DFT results

Crystal, Space group, Functional, Birefringence magnitude, RI, lab value
Bi1 Br1 O2 Pb1, "Cmcm, #63", "HSE06, of the electrons alone, at long wavelengths", 0.140, 2.290, -
B2 O8 Si2 Sr1, "Pnma, #62", "r2SCAN, of the electrons alone, at long wavelengths", 0.007, 1.640, "refractive index 1.632 (at 589 nm, greatest principal value)"
As4 Be1 Cd1 Si2, "I-4, #82", "r2SCAN, of the electrons alone, at long wavelengths", 0.052, 3.270, -
rhombohedral BiI3, "R-3, #148", "r2SCAN, of the electrons alone", 0.275, 2.463, "size of the birefringence 0.22 (single crystal, at 1200 nm, 295 K, uniaxial negative), refractive index 3.13 (single crystal, at 1000 nm)"